WMo3S5Se3 (P3m1), ε_biax = -0.8% in the (0001) plane; MACE-MPA-0+D3(BJ) (machine-learned potential); energy relative to the unstrained cell 2.214 meV/atom; mean in-plane stress, positive in tension -2.417 GPa
GeSi2 (Imm2), ε_biax = +0.8% in the (001) plane; DFT (r2SCAN) (remark: without LO-TO splitting); highest zone-center phonon 481 cm⁻¹
NbLi4KO5 (P-1); DFT-PBEsol (remark: doubtful); electron effective mass 4.79 electron masses
Ru (elemental ruthenium), (0001) biaxial strain, ε_∥ = +1%, ε_⊥ = 0; PET-OMat-S (machine-learned potential); lowest optical phonon at the zone centre (negative if imaginary) 188.6 cm⁻¹
Cu2O (dicopper oxide) (Pn-3m), ε_[111] = +1%, uniaxial; DFT-PBEsol (remark: without LO-TO splitting); highest zone-center phonon 657 cm⁻¹; vs observed: unstrained Cu2O (cuprite, Pn-3m): highest zone-centre phonon 605 cm⁻¹ (single crystal, infrared reflectance with Kramers-Kronig transformation)
PbPt6Sb (P4/mmm), ε_[110] = -1.5%, uniaxial; RPBE (remark: doubtful); density of states within about 0.2 eV of the Fermi level 0.555 states/eV per atom
HfWN2 (P-6m2), at 4 GPa; SCAN; density of states within about 0.2 eV of the Fermi level 0.207 states/eV per atom; mean Fermi velocity 2.930 10⁵ m/s
ZnMg3O4 (P-6m2); DFT (r2SCAN); lattice constant a 3.477 Å; lattice constant c 8.441 Å; density 3.802 g/cm³; mean distance to the nearest neighbour 2.007 Å
Ti2ZrHfO8 (Pmm2); DFT-PBEsol; electron effective mass 0.71 electron masses
NiRhCo2P2 (P-62m), ε_[0001] = +2%, uniaxial; DFT-PBEsol; largest spin moment on one atom 0.533 μB
NbSi2C3 (I-4m2), ε_[001] = -2%, uniaxial; DFT (r2SCAN); volume 11.6 Å³ per atom
CuAu-I-type PdMn, shear strain of +4.5% between the [100] and [001] directions; WC; magnetic moment 0.00 μB per atom